At the r2SCAN meta-GGA level, SnPt2Ba2SbGe4 in Amm2, #38 shows an electronic DOS in a window of about ±0.2 eV centered on the Fermi energy of 0.342 states/eV per atom.

At the r2SCAN meta-GGA level, the lanthanum iridium telluride La2IrTe in R-3m, #166 shows an electronic DOS in a window of about ±0.2 eV centered on the Fermi energy of 0.649 states/eV per atom and a ⟨v_F⟩ of 4.158 10⁵ m/s.

According to GGA-PBEsol, intermetallic V5Mo2 in R-3m, #166 has a theoretical E_g of 0.0 eV.

At the r2SCAN meta-GGA level, V6Ge2P in P-62m, #189 shows a volume of 13 Å³/atom.

At the r2SCAN meta-GGA level, the lutetium copper silicide LuCuSi in P63mc, #186 ((0001) biaxial strain, ε = +3%) shows a perpendicular strain ε_⊥ along the (0001) normal of -3.510 %.

According to r2SCAN+rVV10, RhNiCuAl3 in P4mm has an electronic DOS in a window of about ±0.2 eV centered on the Fermi energy of 0.282 states/eV per atom.

At the r2SCAN meta-GGA level, Ca2HgI4 in R-3m shows a theoretical lowest direct band-gap energy E_dir of 3.602 eV.

At the r2SCAN+D3(BJ)-ATM+SOC level, LaBS3 in C2/m, #12 shows a theoretical lowest direct band-gap energy E_dir of 2.247 eV. Measurements on LaBS3 (Pna21) find a band gap of 2.9 eV (powder, diffuse reflectance).

At the DFT-LDA level, the magnesium lead tin telluride MgPb2SnTe4 in C2/m, #12 (remark: doubtful: the gap is so narrow that the bands may be inverted) shows a direction-averaged hole mass m_h (harmonic mean) of 0.118 m0.

At the HSE06 hybrid DFT level, intermetallic Ca2Co3Zn in R-3m, #166 (remark: doubtful) shows an E_f of -0.1 eV atom⁻¹.

According to r2SCAN meta-GGA, intermetallic BaCu2 in P6/mmm, #191 has an E_f of 0.0 eV atom⁻¹.

According to GGA-PBEsol, intermetallic K2SrMgBi2 in P-4m2, #115 has an electron band mass of 0.09 m0.

At the SOGGA11-X level, SrGeNb2O8 in C2/m, #12 shows a theoretical E_g of 7.8 eV.

According to PET-OMAD-S (machine-learned potential), GaAlS2Se in Cm (+1% biaxial strain in the (100) plane) (remark: without LO-TO splitting) has a highest phonon wavenumber at q = 0 (without LO–TO splitting) of 480 cm^-1.

At the EAM (force field) level, Mo3Ag in P2/m shows a Hill shear modulus of 88.56 GPa, a Young's modulus E in the Hill approximation of 229.2 GPa, a Voigt-Reuss-Hill Poisson ratio ν_VRH of 0.294, an aggregate compressional wave velocity V_P of 5.508 km s⁻¹, an aggregate shear-wave velocity V_S of 2.974 km s⁻¹ and a Debye temperature from elastic constants of 388.9 K.

At the r2SCAN meta-GGA level, hcp Ru shows an electronic DOS in a window of about ±0.2 eV centered on the Fermi energy of 0.774 states/eV per atom and a ⟨v_F⟩ of 6.762 10⁵ m/s.

According to DD-r2SCANH+SOC, the calcium tin lead telluride Ca3Sn2PbTe6 in C2/m, #12 ((001)-plane biaxial strain: +1%, cell clamped out of plane) has a theoretical E_g of 0.3 eV.

At the AM05 level, Zn2OS in I-42d, #122 shows an electron band mass of 0.16 m0.

At the HSE06 hybrid DFT level, SiSeH2 in Cm shows a theoretical E_g of 2.5 eV.

At the GGA-PBEsol level, the hafnium niobium antimonide Hf2NbSb in P4/mmm, #123 shows an electronic DOS in a window of about ±0.2 eV centered on the Fermi energy of 0.614 states/eV per atom, a ⟨v_F⟩ of 4.377 10⁵ m/s, a Hill shear modulus of 73.34 GPa, a Young's modulus E in the Hill approximation of 186.7 GPa, an elastic stiffness c11 of 213.2 GPa and an elastic stiffness c12 of 113.8 GPa.

According to HSE06 hybrid DFT, KBiNb2O6 in P4mm has an electronic DOS in a window of about ±0.2 eV centered on the Fermi energy of 0.310 states/eV per atom.

At the vdW-DF2 level, the rhodium scandium aluminum sulfide RhSc2AlS6 in R-3, #148 shows a B_0 of 65 GPa.

According to HSE06 hybrid DFT, Ni3Pd3In2Sn4 in Imm2 has an E_f of -0.5 eV atom⁻¹.

According to SevenNet-l3i5+D3(BJ) (machine-learned potential), CuAcSO6 in P312, #149 has an elastic stiffness c44 of 55.32 GPa, a Voigt-Reuss-Hill Poisson ratio ν_VRH of 0.361, an aggregate compressional wave velocity V_P of 5.474 km s⁻¹, an aggregate shear-wave velocity V_S of 2.551 km s⁻¹ and a Debye temperature from elastic constants of 375.1 K.

According to PET-OMAD-S (machine-learned potential), the titanium platinum germanide TiPtGe in P63/mmc, #194 has a softest optical mode frequency at q = 0 (negative if unstable) of 63.35 cm^-1.

At the optB86b-vdW level, CrIr3 in Pm-3m (+2% uniaxial strain along [111]) shows a net magnetic moment μ of 0.3 μ_B/atom.

At the GGA-PBEsol level, intermetallic YNi2Zn3 in P6/mmm, #191 shows a resistivity ρ at 300 K of 12 μΩ cm.

At the PBEsol+SOC level, the platinum aluminum silicide PtAlSi in F-43m, #216 shows an electronic DOS in a window of about ±0.2 eV centered on the Fermi energy of 0.314 states/eV per atom and a ⟨v_F⟩ of 8.987 10⁵ m/s.

At the rSCAN level, intermetallic ScY3Ag2 in P4/mmm, #123 shows a volume of 26 Å³/atom.

According to r2SCAN meta-GGA, HfNiZn2 in F-43m (remark: without LO-TO splitting) has a highest phonon wavenumber at q = 0 (without LO–TO splitting) of 209 cm^-1.

At the HISS level, HfRuI6 in P-31m (+0.75% biaxial strain in the (0001) plane) shows a theoretical lowest direct band-gap energy E_dir of 3.300 eV.

At the vdW-DF3-opt1 level, Al2GaB2P5 in Cm shows a volume of 17 Å³/atom.